Computed values

ordered In₂.₅Al₀.₅N₂As [Cm] by DFT-LDA (remark: doubtful: it includes the strain energy of another functional's geometry) => enthalpy of formation -0.16 eV/atom
TaMoC2 [P4/mmm], +2% uniaxial strain along [110] by AM05 => N(E) within ~0.2 eV of EF 0.450 states/eV per atom, strain energy 8.849 meV atom⁻¹, uniaxial stress (tension positive) 13.08 GPa
PtPb4 [P4/nbm] by GGA-PBEsol => a-axis length 6.724 angstrom, c lattice constant 5.896 angstrom, mass density 12.76 g cm⁻³, average nearest-neighbor distance 2.901 angstrom [experiment: a = 6.666, c = 5.978 Å (powder X-ray diffraction)]
CoZnTe₂ [Pmmm] by GGA-PBE => net magnetization 0.00 μB/atom
Ba2FeWO6 [Fm-3m], +2% biaxial strain in the (001) plane by CHGNet 0.3.0 (machine-learned potential) => V/N 14.4 Å³/atom [experiment: unstrained Ba2FeWO6 (Fm-3m): volume = 13.46 Å³/atom (diffraction)]
Co₂Fe₃ [P4/mmm] by EAM (force field) => V/N 11.4 Å³/atom
hcp Sr by GGA-PBEsol => mean Fermi speed 2.452 10⁵ m/s, unscreened plasma energy averaged over polarisation directions 2.075 eV, bare in-plane plasma frequency ωp,ab 1.927 eV, c-axis Drude plasma frequency 2.344 eV, bulk resistivity × MFP, directional mean 31.68 10⁻¹⁶ Ω m², ρλ perpendicular to the c-axis 43.70 10⁻¹⁶ Ω m²
LaSi₂TaO₈ [I4̄m2] by GGA-PBE => Hill-averaged shear modulus GH 68.17 GPa, VRH-averaged elastic modulus E 181.4 GPa, C11 321.6 GPa, C12 47.10 GPa, C13 120.0 GPa
ordered Sn₂.₅Ge₀.₅C₂ [R3m], +0.75% (0001) biaxial strain by DFT-LDA => N(E) within ~0.2 eV of EF 0.160 states/eV per atom
hexagonal diamond Si, +1.2% (0001) biaxial strain by DFT-LDA (remark: without LO-TO splitting) => highest phonon wavenumber at q = 0 (without LO–TO splitting) 501 cm-1 [experiment: unstrained Si (4-layer polytype, P63/mmc): highest zone-centre phonon = 516 cm⁻¹ (powder, Raman at room temperature)]
MnKS₂ [C2/c], +1.6% uniaxial deformation along [100] by GGA-PBE => V/N 25.1 Å³/atom
Rb5LiS6 [Amm2] by SevenNet-0+D3(BJ) (machine-learned potential) (remark: doubtful: it relaxed to a cell whose proportions differ from the given one's by over 8%) => wavenumber of the lowest-lying optical phonon at the Brillouin zone centre (negative if imaginary) -85.26 cm-1
CdYRbN₂ [P222], +1.2% (100) biaxial strain by GGA-PBEsol => maximum first-shell Cd–neighbour separation r_max 2.377 angstrom, strain along the (100) plane normal -0.145 %
Zr₂VCN₂ [P3m1], in the HfZr₂CN₂ lattice by GGA-PBEsol => N(E) within ~0.2 eV of EF 0.486 states/eV per atom
ordered TiS₁.₅Se₀.₅ [P3m1] by r2SCAN+rVV10 (remark: doubtful) => N(E) within ~0.2 eV of EF 0.189 states/eV per atom
hexagonal MoP, -2.4% uniaxial deformation along [0001] by DFT-LDA (remark: without LO-TO splitting) => highest phonon wavenumber at q = 0 (without LO–TO splitting) 426 cm-1 [experiment: unstrained MoP (P-6m2): highest zone-centre phonon = 409 cm⁻¹ (single crystal, Raman at room temperature)]